## VSeTe in P-3m1
rev-vdW-DF2 results
crystal density: 6.264 g/cm³
nearest-neighbor distance averaged over all atoms: 2.561 angstrom
lattice parameter along the a axis: 3.450 angstrom
c: 13.25 angstrom
⟨d⟩ from the V site to its 6 NNs: 2.599 angstrom

## Al4In3P3As4 in R3m, [0001] axis strained uniaxially by +1.6%
DFT (PBEsol) results
mean transverse normal strain: -0.352 %

## Al3In3N4As2 in P3m1, (0001) in-plane biaxial strain of +1.5%
DFT (PBEsol) results
density of states within about 0.4 eV of the Fermi energy: 0.066 states/eV per atom
E_strained − E_unstrained: 4.124 meV/atom
mean in-plane stress (negative in compression): 2.652 GPa

## pyrochlore lanthanum dititanate in Fd-3m, +3% biaxial strain in (001), no Poisson relaxation
PET-OMAD-S (machine-learned potential) results
E_strained − E_unstrained: 14.46 meV/atom
mean in-plane stress (negative in compression): 6.468 GPa

## Co3Li3TeO8 in C2/m
PBE+U results
ΔEf: -1.72 eV/atom

## Pb4CdSnTe6 in P-3m1
MACE-MPA-0 (machine-learned potential) results
ΔEf: -0.39 eV/atom

## ScSbSeTe2, freestanding sheet
optB88-vdW results
remark: without LO-TO splitting
highest optical phonon frequency at Γ: 242 1/cm

## NbV2TiO8 in Pm, [001] axis strained uniaxially by -1.5%
DFT (PBEsol) results
maximum first-shell Nb–neighbour separation r_max: 1.981 angstrom
mean transverse normal strain: 0.604 %

## scandium orthotantalate in Pc, external pressure of 6 GPa
SevenNet-l3i5 (machine-learned potential) results
average volume per atom: 10.8 Å3/atom

## Zn4SSe3 in R3m
optB88-vdW results
average volume per atom: 22.4 Å3/atom

## metallic rhodium
GFN1-xTB (tight binding) results
longitudinal wave velocity of the polycrystalline aggregate: 5.065 km s⁻¹
speed of sound (shear waves, polycrystal): 2.674 km s⁻¹
θD from the mean sound velocity: 367.2 K
experimental value: longitudinal speed of sound 6194 m/s, or 6.194 km/s (fcc), transverse speed of sound 3470 m/s, Debye temperature 480 K (fcc)

## ZnMgSe2 in P63mc, external pressure of 2 GPa
DFT-LDA results
ΔV/V: -3.083 %

## NbHfPb2O6 in Pmm2
DFT (PBE) results
crystal density: 9.192 g/cm³
nearest-neighbor distance averaged over all atoms: 2.145 angstrom
lattice parameter along the a axis: 4.130 angstrom
lattice constant b: 8.279 angstrom
c: 4.130 angstrom
⟨d⟩ from the Nb site to its 5 NNs: 2.045 angstrom

## AlGaInN3 in P3m1
PBEsol+D3(BJ) results
CBM effective mass: 0.13 m0

## Li2CuIn in Fm-3m
DFT (PBE) results
ΔEf: -0.13 eV/atom

## Mo2W3TaN6 in P3m1, (0001) in-plane biaxial strain of +1.6%
WC results
density of states within about 0.4 eV of the Fermi energy: 0.519 states/eV per atom

## PtNbSe4 in P2/m, external pressure of 2 GPa
DFT-LDA results
density of states within about 0.2 eV of the Fermi energy: 0.640 states/eV per atom

## manganese thiophosphate in C2/m, (001) in-plane biaxial strain of +1%
vdW-DF results
calculated energy band gap: 1.12 eV
experimental value: unstrained MnPS3 (monoclinic, C2/m): optical gap 3.0 eV

## wurtzite indium monoarsenide in P63mc
r²SCANh results
calculated energy band gap: 0.66 eV
experimental value: InAs (wurtzite, P63mc): band gap 0.44 eV (nanostructure, 300 K, polarized photocurrent spectroscopy)

## Co2Cr3MnC4 in Cmcm
DFT (PBE) results
ΔEf: 0.30 eV/atom

## Ga3P2Bi in I-4m2
DFT (PBE) results
single-crystal elastic constant C44: 33.52 GPa
Hill-averaged Poisson ratio: 0.268
longitudinal wave velocity of the polycrystalline aggregate: 4.275 km s⁻¹
speed of sound (shear waves, polycrystal): 2.407 km s⁻¹
θD from the mean sound velocity: 274.3 K

## TiNbCAl in R3m
DFT (PBE) results
ΔEf: -0.61 eV/atom

## NiTiSi4 in P4/mmm
DFT (PBEsol) results
resistivity–mean free path product in the basal plane: 17.33 10⁻¹⁶ Ω m²
ρλ figure of merit for c-axis transport: 13.07 10⁻¹⁶ Ω m²
Hill-averaged Poisson ratio: 0.229
longitudinal wave velocity of the polycrystalline aggregate: 8.169 km s⁻¹
speed of sound (shear waves, polycrystal): 4.842 km s⁻¹
θD from the mean sound velocity: 655.7 K

## CuWSe4 in P2/m
rSCAN results
density of states within about 0.2 eV of the Fermi energy: 0.440 states/eV per atom